LiClO4·3H2O (P63mc): calculated and measured properties

Formation energy. Calculations give -0.932 eV/atom with r2SCAN+D4, -0.945 eV/atom with r2SCAN+rVV10 and -0.858 eV/atom with the RPA on formation and cohesion (on r2SCAN's orbitals). Measurements give -1298 kJ/mol for LiClO4(H2O)3, or -0.8969 eV/atom (formation enthalpy, hexagonal) and -310.22 kcal/mol for LiClO4(H2O)3, or -0.89683 eV/atom (formation enthalpy, 298 K).

Volume. Calculations give 8.68 Å³/atom with r2SCAN+rVV10 and 8.82 Å³/atom with r2SCAN+D4. Measurements give 9.38 Å³/atom (diffraction).

Density. Calculations give 2.01 g/cm³ with r2SCAN+D4 and 2.05 g/cm³ with r2SCAN+rVV10. Experiment gives 1.89 g/cm³.